Calculated properties

r²SCAN gives MgZn2Te3 (P3m1) an average volume per atom of 30.2 A^3/atom.

MACE-MPA-0 (machine-learned potential) predicts that rhombohedral Mg₅Zn₂O₇ (R-3m) has an elastic stiffness c44 of 71.35 GPa.

r2SCAN+D3(BJ) gives a substitutional Nb impurity at the Ti site in trigonal ordered Hf₀.₅Ti₀.₅SeTe (P3m1) (site fraction 1/4) (remark: doubtful) a density of states within about 0.4 eV of the Fermi energy of 0.318 states/eV per atom.

In experiments on Si3N4 (P31c), the formation enthalpy is -828.9 kJ/mol (α). GGA-PBEsol predicts that α-silicon nitride has a formation energy of -1.22 eV per atom.

PBE+D3(BJ) predicts that an ultrathin sheet of rhombohedral ordered In₀.₅Ga₀.₅S₀.₅Se₀.₅ (R3m) (3 monolayers) has a mean distance to the closest neighbouring atom of 2.508 Å, a distance between the outermost atomic planes of 21.04 Å and an average spacing between adjacent layers of 8.012 Å.

GGA-PBEsol predicts that tetragonal RhCo₄(110) (I4/m) (4.0 Å thick film) has a γ_surf of 2.94 J m-2.

PBEsol+D3(BJ) predicts that hexagonal KSr₂AsI₂(11-20) (P-6m2) (6.7 Å thick film) has an electron affinity of 1.76 eV.

TPSS predicts that a neutral C vacancy (site 2 of 4) in Sn2Si3C4Ge (Cm) (30-atom cell) has a density of states within about 0.4 eV of the Fermi energy of 0.234 states/eV per atom.

GGA-PBEsol gives tetragonal Ga₂Ta₃ (P4/mbm) an average volume per atom of 16.2 A^3/atom.

GGA-PBE predicts that a neutral Se vacancy (site 2 of 2) in Zn5S3Se2 (Cm) (30-atom cell) has a calculated largest Eg near the Fermi energy of 1.483 eV and a calculated energy separation between the highest filled and lowest empty states of 1.483 eV.

GGA-PBE predicts that trigonal In₃P₂As(11-20) (P3m1) (8.5 Å thick film) has a mean distance to the closest neighbouring atom of 2.569 Å, a z_max − z_min of the slab's atomic positions of 7.170 Å and a shortest interatomic distance d_min of 2.539 Å.

r²SCAN predicts that a substitutional Si impurity at the As site (site 1 of 3) in orthorhombic ordered Ga₀.₇₅Al₀.₂₅As₀.₇₅Sb₀.₂₅ (Pmm2) (site fraction 1/12) has a calculated largest Eg near the Fermi energy of 0.575 eV and a calculated energy separation between the highest filled and lowest empty states of 0.000 eV.

LDA gives monoclinic ThTe₂I₂ (C2/m) a calculated band gap Eg of 0.72 eV.

GGA-PBEsol predicts that a neutral N vacancy in cubic Ge₃N₄ (germanium nitride) (I-43d) (calculated in a cell of 28 atoms) (remark: doubtful) has a total magnetic moment per cell of 0.925 μB.

LDA gives LiMgPdSn-type RuFeCoSi(110) (6.0 Å thick film) a work function Φ of 5.08 eV.

LDA gives a neutral Si vacancy (next to 3 C) in trigonal CSi₃ (P3m1) (calculated in a cell of 36 atoms) a density of states within about 0.4 eV of the Fermi energy of 0.137 states/eV per atom.

GGA-PBE gives a neutral N vacancy (site 3 of 4) in monoclinic GeSi₂N₄ (P2₁/m) (calculated in a cell of 28 atoms) (remark: doubtful) a total magnetic moment per cell of 0.498 μB and a largest local spin magnetic moment μ_spin of 0.072 μB.

PBE+D3(BJ) gives a sheet of CdTeMoO6 (P-421m) (2 layers) an electron band mass of 1.11 m0.

As measured, FeRh (Pm-3m) has a saturation moment per atom of 1.85 μB (CsCl-type, polycrystal, 52.0 at.% Rh; high-temperature ferromagnetic phase, extrapolated to 0 K, magnetization). GGA-PBE gives B2 FeRh (Pm-3m) a magnetic moment of 2.10 μB/atom.

GGA-PBE gives hexagonal ordered Ge₁.₅Sn₁.₅N₄ (P-6) an average volume per atom of 14.7 A^3/atom.

HSE06@PBE gives the (11-20) surface of ZnSiN2 (R3m) (6.2 Å film) a VBM depth below vacuum of 6.63 eV.

Measurements on Al (Fm-3m) find a mean surface energy of 0.98 J/m² (solid-vapor surface). GGA-PBE predicts that the (001) surface of Al (Fm-3m) (10.1 Å film) has a γ_surf of 0.98 J m-2.

r²SCAN predicts that a substitutional Te impurity at the P site in orthorhombic Pd₃P (Pnma) (site fraction 1/8) has a density of states within about 0.4 eV of the Fermi energy of 0.360 states/eV per atom.

In the lab, bulk Ba2PbO4 (tetragonal, I4/mmm) shows a band gap of 1.7 eV (powder). GGA-PBE gives Ruddlesden-Popper barium orthoplumbate(001) (I4/mmm) (20.1 Å thick film) a calculated band gap Eg of 1.20 eV.

rVV10 gives trigonal LiCuClBr(11-20) (P3m1) (15.5 Å thick film) an electron affinity of 3.33 eV.

rSCAN gives trigonal AlB₂P₂Sb(11-20) (P3m1) (3.6 Å thick film) a calculated direct band gap of 1.551 eV.

LDA gives a substitutional S impurity at the F site in rhombohedral PbF₂ (lead fluoride) (R-3m) (1-in-16 doping, with -3% equibiaxial strain parallel to (111)) (remark: doubtful: it includes the strain energy of another functional's geometry) a substitutional energy of 5.81 eV.

GGA-PBE gives orthorhombic PbSiGe₂(100) (Pmn2₁) (6.3 Å thick film) a work function Φ of 4.13 eV.

r²SCAN gives B2Al2P3Sb (Amm2) an a-axis length of 3.644 Å, a b lattice parameter of 7.188 Å, a c of 10.78 Å, a volumetric mass density of 3.413 g/cm3, a mean distance to the closest neighbouring atom of 2.161 Å and a mean bond length at the Sb site for 4-fold coordination of 2.380 Å.

GGA-PBEsol gives AlIn2GaAs3P (Cm) a formation energy of -0.28 eV per atom.

MACE-MPA-0 (machine-learned potential) gives SnSi2O6 (C2) an average volume per atom of 14.9 A^3/atom.

Measurements on bulk Rb2SnCl6 (Fm-3m) find an optical gap of 4.42 eV (powder, diffuse reflectance). PBE0@PBE predicts that the (111) surface of vacancy-ordered double perovskite Rb2SnCl6 (Fm-3m) (11.7 Å film) has a calculated band gap Eg of 4.85 eV.